Computed values

Formula; Space group; Case; Theory; Remark; Result; measured
W3O5Se4; Amm2, no. 38; at 2 GPa; LDA; doubtful: the cell isn't fully relaxed; volume per atom 20.0 Å³ per atom; -
cubic CsSnBr3; -; -; PBEsol; -; "ν_VRH 0.318; longitudinal sound velocity vl (polycrystalline) 2.888 km s⁻¹; transverse acoustic velocity vT in polycrystalline form 1.493 km s⁻¹; ΘD (elastic) 147.2 K"; -
RuNi; P3m1, no. 156; -; RPBE; -; "density of states within about 0.2 eV of the Fermi energy 1.523 states/eV per atom; spin polarization ratio near the Fermi energy -10.51 %; highest spin moment of any atom 0.382 μ_B"; -
Ba2FeNbO6; P4/mmm, no. 123; -1.6% biaxial strain in the (110) plane; PBEsol; -; volume per atom 12.8 Å³ per atom; -
CdMnSeTe; Cm, no. 8; +1.5% uniaxial strain along [100], other dimensions held; PBEsol; -; magnetization M 0.00 Bohr magnetons per atom; -
Fe2Co5; I4/mmm, no. 139; -1% biaxial strain in the (001) plane; r²SCAN; -; "density of states within about 0.2 eV of the Fermi energy 0.778 states/eV per atom; spin polarization ratio near the Fermi energy -65.19 %; highest spin moment of any atom 2.853 μ_B"; -
1T-CrSe2; -; +1.5% biaxial strain in the (0001) plane; LDA; -; "density of states within about 0.2 eV of the Fermi energy 0.628 states/eV per atom; avg. Fermi velocity vF 3.435 10⁵ m/s; spin polarization ratio near the Fermi energy 73.04 %; highest spin moment of any atom 2.335 μ_B; E_strain 3.449 meV atom⁻¹; mean biaxial stress (tension positive) 2.031 GPa"; -
La2Sc2Si3; P-6m2, no. 187; on the lattice of La2Y2Si3; PBEsol; -; calculated Eg 0.00 eV; -
InF3; Pm-3m, no. 221; -; HSE06; -; calculated minimum direct band gap 6.567 eV; InF3 (R-3c): band gap 8.2 eV
LiC; Immm, no. 71; -; PBEsol; -; orientationally averaged effective hole mass (harmonic average) 1.808 m_e; -
ordered GaTe0.5Se0.5; P6_3mc, no. 186; -; PBEsol+D3(BJ); doubtful: the gap is so narrow that the bands may be inverted; orientationally averaged effective hole mass (harmonic average) 0.133 m_e; -
SnSi2Ge3; Cc, no. 9; -; PBEsol; -; "theoretical density 4.651 g/cm³; mean nearest-neighbour distance 2.430 Å; unit cell dimension a 6.999 Å; cell parameter along the b axis 12.14 Å; unit-cell parameter c 6.991 Å; interaxial angle β in the conventional cell 109.3 °"; -
4H-SiC; -; -; PBEsol; -; E − E(R3m) -0.01 meV atom⁻¹; -
Li8HfO6; R-3, no. 148; -1.5% biaxial strain in the (0001) plane; PBEsol; -; "unit cell dimension a 5.352 Å; unit-cell parameter c 15.46 Å; theoretical density 4.286 g/cm³; mean nearest-neighbour distance 1.904 Å; shortest bond length from Li to its first coordination sphere 1.852 Å; longest Li–neighbour distance in the first coordination sphere 2.600 Å"; -
BaZrTe3; P6_3/mmc, no. 194; -; optB86b-vdW; -; density of states within about 0.2 eV of the Fermi energy 0.395 states/eV per atom; -
chalcopyrite MgSiAs2; -; -; PW91; -; average electron effective mass 0.36 m_e; -
tolbachite (CuCl2); -; +1.5% shear strain between [100] and [010]; rev-vdW-DF2; -; "highest spin moment of any atom 0.475 μ_B; E_strain 0.187 meV atom⁻¹; τ_shear 0.156 GPa"; CuCl2 (C2/m): ordered moment 0.5 μB (for Cu, at 2 K, by neutron diffraction, on a powder)
Ga3P2As; Imm2, no. 44; +2.4% uniaxial strain along [001]; GW (G0W0@PBE); -; calculated Eg 1.73 eV; -
ordered Sn0.75Ge0.25; P-4m2, no. 115; -2.4% biaxial strain in the (001) plane, other dimensions held; PBE; -; "mean nearest-neighbour distance 2.715 Å; shortest bond length from Sn to its first coordination sphere 2.684 Å; longest Sn–neighbour distance in the first coordination sphere 2.807 Å"; -
Au2Cu; P6_3/mmc, no. 194; -; PBEsol; -; enthalpy of formation 0.00 eV atom⁻¹; -
Ti3MoN2; Imm2, no. 44; -2% biaxial strain in the (001) plane; PBE; -; "density of states within about 0.2 eV of the Fermi energy 0.662 states/eV per atom; E_strain 14.39 meV atom⁻¹; mean biaxial stress (tension positive) -9.785 GPa"; -
CsCl-type RbCl; -; -1% biaxial strain in the (110) plane; PBEsol; -; "theoretical density 3.461 g/cm³; mean nearest-neighbour distance 3.333 Å; shortest bond length from Rb to its first coordination sphere 3.333 Å; longest Rb–neighbour distance in the first coordination sphere 3.372 Å; perpendicular strain ε⊥ along the (110) normal 0.738 %"; unstrained RbCl (cubic, Fm-3m): density 2.8 g/cm³ (given as specific gravity)
hexagonal ZnS; -; -; PBEsol; -; volume per atom 19.3 Å³ per atom; volume 19.81 Å³/atom (diffraction)
YSc2InN4; P2/m, no. 10; -; MACE-MPA-0 (machine-learned potential); -; K0 174 GPa; -